DFT results

1. C1 La4 N2 O1 (No. 139): DFT (PBEsol) atomic volume 18 A^3/atom
2. Ti3C2N (Immm): r2SCAN meta-GGA atomic volume 10 A^3/atom
3. F2 Sb1 (No. 147): vdW-DF-cx atomic volume 23 A^3/atom
4. cubic cadmium difluoride: r2SCAN meta-GGA atomic volume 13 A^3/atom; vs lab value: volume 13.03 Å³/atom (diffraction)
5. Ca1 Na2 Nb2 O8 Ta2 (No. 38): HSE06 hybrid DFT atomic volume 12 A^3/atom
6. Ga1 H1 Nb1 Ti2 (No. 123): DFT (PBEsol) atomic volume 13 A^3/atom
7. Ge3 Ni2 O8 (No. 166): r²SCAN+U atomic volume 11 A^3/atom
8. Al1 Lu1 O6 Te1 (No. 149): r2SCAN meta-GGA atomic volume 12 A^3/atom
9. chalcopyrite zinc germanium dinitride: r2SCAN meta-GGA atomic volume 11 A^3/atom; vs lab value: ZnGeN2 (Pna21): volume 11.40 Å³/atom (diffraction)
10. Os3 Sc2 W1 (No. 194): DFT-LDA atomic volume 16 A^3/atom
11. S5 Sn4 (No. 198): r²SCAN+rVV10 atomic volume 27 A^3/atom
12. Cu1 Li1 S1 (No. 216): r²SCAN+D4 atomic volume 14 A^3/atom
13. Br1 Cl2 Ge1 (No. 123): r²SCAN+rVV10 atomic volume 30 A^3/atom
14. N4 Nb1 Zr3 (No. 221): r2SCAN meta-GGA atomic volume 12 A^3/atom
15. wolframite-type ScNbO4 (P2/c): r2SCAN meta-GGA atomic volume 12 A^3/atom
16. Ba7 O21 Sb3 Sn4 (No. 166): r²SCAN+rVV10 atomic volume 14 A^3/atom
17. Na1 Nb1 O2 (No. 194): r2SCAN meta-GGA atomic volume 11 A^3/atom; vs lab value: volume 11.01 Å³/atom (diffraction)
18. SrHfO3 (P4mm): PBE0 atomic volume 14 A^3/atom
19. ordered PdTe0.25Se0.75 (No. 160): rev-vdW-DF2 atomic volume 21 A^3/atom
20. Bi1 Na1 O2 (No. 15): r²SCAN+rVV10 atomic volume 15 A^3/atom; vs lab value: volume 15.60 Å³/atom (diffraction)
21. Ag1 Al1 Be1 O3 (No. 156): r2SCAN meta-GGA atomic volume 10 A^3/atom
22. B1 Ir3 Zr5 (No. 193): DFT (PBEsol) atomic volume 17 A^3/atom
23. GaS (Pnnm): r2SCAN meta-GGA atomic volume 23 A^3/atom; vs lab value: GaS (P63/mmc): volume 21.57 Å³/atom (diffraction)
24. Fe1 Ni1 Sb2 Zr2 (No. 122): HSEsol atomic volume 18 A^3/atom